CoPtCu₁₀ in C2/m, at 6 GPa; WC; calculated energy band gap 0.00 eV
Rb₂BiSbO₄ in C2; BLYP; calculated energy band gap 2.12 eV
Ti₃Co₂Cu₃ in P6̄2m; HSE06; calculated energy band gap 0.00 eV
Ti₄AuZn in P4/mmm; r²SCAN; calculated energy band gap 0.00 eV
W2Ti2Ge3Si5 in P4mm; HSEsol; calculated energy band gap 0.00 eV
TaRhPt in P6₃/mmc; HSE06; calculated energy band gap 0.00 eV
NaSbS₂ in R3m; LC-ωPBE; calculated energy band gap 5.57 eV [experiment: NaSbS2 (C2/c): optical gap 1.73 eV (at room temperature, by diffuse reflectance, on a powder)]
Ba₂InTaO₆ in Fm3̄m; GW (G₀W₀@HSE06); calculated energy band gap 6.44 eV